Simulation summary

| formula | symmetry | case | experimental value | theory | remark | result |
|---|---|---|---|---|---|---|
| Cr3Se2Te2 | C2/m | no spin | - | PBEsol | - | DOS near EF (about ±0.4 eV) 1.081 states/eV per atom; total energy with respect to the ferromagnetically initialized calculation 185.6 meV per Cr atom |
| GaHNaSb | P6_3mc | - | - | DSH | - | strong-absorption onset (α = 10 μm⁻¹) 2.412 eV; reflectance at 589 nm 30.05 %; index of refraction at 589 nm 3.417; extinction coefficient k at 589 nm 0.173; index of refraction at 193 nm 1.732; extinction coefficient k at 193 nm 2.108 |
| Hf3V5Zn2 | Amm2 | - | - | PET-OMat-S (machine-learned potential) | - | minimum optical phonon frequency ω_min at the Γ point (imaginary modes negative) 41.82 cm⁻¹ |
| Al3Hf2Zn3 | Pmmm | - | Al3Hf2Zn3 (alloy, Pm-3m): formation enthalpy = -360.8 kJ/mol (300 K, direct drop calorimetry) | revTPSS | doubtful: it includes the strain energy of another functional's geometry | formation enthalpy -0.38 eV/atom |
| CdBi2O4 | C2/m | - | - | MACE-MPA-0 (machine-learned potential) | - | minimum optical phonon frequency ω_min at the Γ point (imaginary modes negative) -48.19 cm⁻¹ |
| 2H-tungsten diselenide | - | - | - | DD-RSH-CAM | - | median energy of optical transitions 4.818 eV |
| Ge4Pt3Sr2Zn | P-4m2 | - | - | SevenNet-l3i5 (machine-learned potential) | - | minimum optical phonon frequency ω_min at the Γ point (imaginary modes negative) -34.91 cm⁻¹ |
| NNbV | P4/nmm | - | - | MACE-MPA-0 (machine-learned potential) | - | shear modulus (VRH average) 103.6 GPa; modulus of elasticity (Hill average) 274.7 GPa; stiffness matrix element C11 391.7 GPa; stiffness matrix element C12 228.9 GPa; stiffness matrix element C13 149.0 GPa; stiffness matrix element C33 520.3 GPa |
| CHf3Ni | Cmcm | - | - | PET-OMAD-S (machine-learned potential) | - | minimum optical phonon frequency ω_min at the Γ point (imaginary modes negative) 75.78 cm⁻¹ |
| YAu4Hg2 | I4/mmm | - | - | PBEsol | - | reflectance at 589 nm 64.53 %; index of refraction at 589 nm 2.379; extinction coefficient k at 589 nm 3.925; extinction coefficient k at 193 nm 1.605 |
| yttrium dicarbide (YC2) | C2/m | - | - | r2SCAN | - | DOS near EF (about ±0.2 eV) 0.098 states/eV per atom; shear modulus (VRH average) 58.68 GPa; modulus of elasticity (Hill average) 151.4 GPa; VRH Poisson's ratio 0.291; polycrystalline longitudinal elastic wave velocity vl 6.480 km/s; polycrystalline transverse sound velocity 3.521 km/s |
| AgN2Nb | R-3m | - | - | HSE06 | - | calculated direct band gap 1.841 eV |
| Pd4CoNiIn6 | I4/mmm | - | - | PBEsol | - | polycrystalline transverse sound velocity 1.973 km/s; elastic-constant Debye temperature TD 260.8 K |
| Fe3Pd | Immm | - | - | MACE-MPA-0 (machine-learned potential) | - | formation enthalpy 0.05 eV/atom |
| Co4Ni | Immm | -1% biaxial strain in the (100) plane | - | vdW-DF-cx | - | DOS near EF (about ±0.2 eV) 1.087 states/eV per atom; spin polarization near EF -70.29 %; largest single-site spin moment (m_max) 1.573 Bohr magnetons |
| AsHg3I3 | Pm | - | - | PET-OMAD-S (machine-learned potential) | without LO-TO splitting | highest-frequency Γ mode without LO–TO splitting 221 cm⁻¹ |
| NaAg2AlCl6 | R3 | - | - | PBEsol | - | V/N 21.9 Å3/atom |
| GeInSc2Sr | I4mm | - | - | r2SCAN | - | ρ 4.519 g/cc; average nearest-neighbor distance 2.943 Å; lattice parameter along the a axis 4.572 Å; unit-cell parameter c 12.83 Å; mean Sc-site bond distance (CN = 8) 3.074 Å |
| zirconium monoboride (ZrB) | Pnma | - | - | mBEEF | - | V/N 13.4 Å3/atom |
| AlN | Fm-3m | -2% uniaxial strain along [110] | - | PBEsol | - | directional harmonic mean hole mass ⟨1/mh*⟩⁻¹ 0.587 m₀; E(ε) − E(0) 6.151 meV per atom; longitudinal stress in uniaxial tension (+) or compression (−) -11.99 GPa |
| Al2Ge2Sr3 | Immm | -2.25% biaxial strain in the (100) plane | - | PBEsol | - | V/N 26.6 Å3/atom |
| ordered Ga0.5Al0.5Se | P-6m2 | on the lattice of GaAlTe2 | - | r2SCAN+D3(BJ) | - | average nearest-neighbor distance 2.532 Å; mean Se-site bond distance (CN = 3) 2.558 Å |
| Sc2FeAl4Si2 | I4/mmm | - | - | vdW-DF-cx | - | DOS near EF (about ±0.2 eV) 0.457 states/eV per atom |
| C8H7NS2 | P2_1 | - | - | rVV10 | doubtful | directional harmonic mean hole mass ⟨1/mh*⟩⁻¹ 3.942 m₀ |